{"compound": "α-BiB3O6", "method": "r2SCAN meta-GGA", "V/N [Å3/atom]": 11.3, "measured": "volume = 11.13 Å³/atom (diffraction)"}
{"compound": "Cd2Nb2O7", "space_group": "I41md", "method": "r2SCAN meta-GGA", "total magnetic moment per atom [μB per atom]": 0.00}